PBEsol predicts that CrTa5 (C2/m) has an elastic Debye temperature of 260.7 K.

SOGGA gives NbTaTiC3 (P4mm) (with the lattice vectors of VTaNbC3) a density of states within about 0.4 eV of the Fermi level of 0.297 states/eV per atom.

PBEsol gives BiSbOS2 (Ima2) (with the lattice vectors of YBiOS2) (remark: without LO-TO splitting) a highest zone-center phonon of 441 cm⁻¹.

r2SCAN gives Al2Co3Fe3V4 (I4/mmm) (remark: doubtful) a formation energy of -0.21 eV per atom.

PET-MAD-S 1.6 (machine-learned potential) predicts that InB4N3P2 (Imm2) (remark: without LO-TO splitting) has a highest zone-center phonon of 1000 cm⁻¹.

r2SCAN predicts that TiSc4O8 (C2/m) has a theoretical smallest direct gap of 3.380 eV.

MACE-MPA-0 (machine-learned potential) predicts that YZnSbO (R-3m) has a lowest optical phonon at the zone centre (negative if imaginary) of 52.77 cm⁻¹.

PET-OMAD-S+D3(BJ) (machine-learned potential) predicts that epsilon-InSe (P-6m2) (+0.8% uniaxial strain along [0001]) has a lowest optical phonon at the zone centre (negative if imaginary) of 22.50 cm⁻¹.

CHGNet 0.3.0 (machine-learned potential) gives tetragonal yttrium dicarbide (uniaxial strain ε = -1% along [110]) a volume of 14.0 Å³ per atom. When unstrained YC2 (I4/mmm) is measured, the volume is 13.95 Å³/atom (diffraction).

r2SCAN predicts that BiTaO4 (bismuth orthotantalate) (Cmc21) (remark: without LO-TO splitting) has a highest zone-center phonon of 913 cm⁻¹.

r2SCAN predicts that ordered IrIn0.2Al0.8 (P4/mmm) has a density of 13.93 g/cm³, a mean distance to the nearest neighbour of 2.595 Å, a lattice constant a of 2.980 Å, a lattice constant c of 15.88 Å and a mean distance from the In site to its 14 nearest neighbours of 2.975 Å.

r2SCAN gives GaK4Br5 (I4) (ε_biax = +2% in the (001) plane) an energy relative to the unstrained cell of 3.270 meV/atom and a mean in-plane stress, positive in tension of 0.706 GPa.

PBEsol predicts that ScInRb2S4 (P2/m) has a shear modulus (Hill average) of 26.63 GPa, a Young's modulus (Hill average) of 67.72 GPa, a Poisson's ratio (Hill average) of 0.272, a longitudinal speed of sound in a polycrystal of 4.650 km/s and a transverse speed of sound in a polycrystal of 2.603 km/s.

PBEsol predicts that PbSnTe2 (R3m) (+1.2% uniaxial strain along [1-100]) (remark: without LO-TO splitting) has a highest zone-center phonon of 127 cm⁻¹. In experiments on unstrained Pb0.5Sn0.5Te (alloy, cubic rocksalt, Fm-3m), the highest zone-centre phonon is 41.13 cm⁻¹ (300 K, inelastic neutron scattering).

SevenNet-0 (machine-learned potential) gives ordered Mg0.5Hg0.5S (P3m1) a bulk modulus of 50 GPa.

HSE06 predicts that InGaAlN3 (Cm) has a theoretical smallest direct gap of 2.433 eV.

PBEsol predicts that Ag2Au2ZrScMg2 (P-4m2) has a density of states within about 0.2 eV of the Fermi level of 0.582 states/eV per atom, a shear modulus (Hill average) of 34.33 GPa, a Young's modulus (Hill average) of 92.88 GPa, an elastic constant C11 of 171.4 GPa, an elastic constant C12 of 49.83 GPa and an elastic constant C13 of 92.45 GPa.

PBEsol predicts that Pb6S5Se (C2/m) has a bulk modulus of 59 GPa.

r2SCAN gives Ni2Ir3La (P6/mmm) a lattice constant a of 5.275 Å, a lattice constant c of 4.035 Å, a density of 14.23 g/cm³ and a mean distance to the nearest neighbour of 2.614 Å.

r2SCAN predicts that MnCuGa (P63/mmc) (+2.4% biaxial strain in the (11-20) plane) (remark: without LO-TO splitting) has a highest zone-center phonon of 252 cm⁻¹.

HSE06 predicts that Al2GaP2N (Imm2) has an electron effective mass of 0.26 electron masses.

PBEsol predicts that Al2Ga3P3N2 (R3m) has an elastic constant C44 of 46.83 GPa, a Poisson's ratio (Hill average) of 0.284, a Vickers hardness (empirical estimate) of 8.049 GPa, a longitudinal speed of sound in a polycrystal of 6.732 km/s, a transverse speed of sound in a polycrystal of 3.696 km/s and an elastic Debye temperature of 483.4 K.

LAK gives CaBr2 (Fm-3m) a volume of 30.7 Å³ per atom. When CaBr2 (Pnnm) is measured, the volume is 32.74 Å³/atom (diffraction).

HSE06 gives GeCd2Zn3O6 (R3) an electron effective mass of 1.92 electron masses.